DFT results

YZr2Co3 (P4/mmm, No. 123)
functional: r2SCAN
average volume per atom: 17 Å3/atom

GdY3Ni4 (Pm, No. 6)
functional: r2SCAN
average volume per atom: 20 Å3/atom

CrFe3Ir4 (I4/mmm, No. 139)
functional: r2SCAN
average volume per atom: 13 Å3/atom

BaZn2F6 (P-31m, No. 162)
functional: r2SCAN
average volume per atom: 15 Å3/atom

NiPt12Ga3 (P4/mmm, No. 123)
functional: r2SCAN
average volume per atom: 15 Å3/atom

Mg5Ag4Au (P4/mmm, No. 123)
functional: r2SCAN
average volume per atom: 18 Å3/atom

Na3InS3 (C2/c, No. 15)
functional: r2SCAN+rVV10
average volume per atom: 25 Å3/atom
expt.: volume 25.03 Å³/atom (diffraction)

calcium metasilicate (CaSiO3) (C2/c, No. 15)
functional: r2SCAN
average volume per atom: 12 Å3/atom
expt.: CaSiO3 (P-1): volume 13.23 Å³/atom (diffraction)

Li3TbY2S6 (C2/m, No. 12)
functional: r2SCAN
average volume per atom: 20 Å3/atom

ScMoGe (P4/nmm, No. 129)
functional: r2SCAN
average volume per atom: 18 Å3/atom

Ti8C5 (R-3m)
functional: r2SCAN
average volume per atom: 12 Å3/atom

BaSrMgSe3 (Pnma, No. 62)
functional: r2SCAN+rVV10
average volume per atom: 29 Å3/atom

Sr3ScRu2O9 (P-3m1, No. 164)
functional: r2SCAN
average volume per atom: 13 Å3/atom

AuGe2S2 (C2/m, No. 12)
functional: r2SCAN+rVV10
average volume per atom: 21 Å3/atom

MgAs2S4 (C2/m, No. 12)
functional: r2SCAN+rVV10
average volume per atom: 22 Å3/atom

Ba4Cr2TaS9 (P321, No. 150)
functional: r2SCAN
average volume per atom: 24 Å3/atom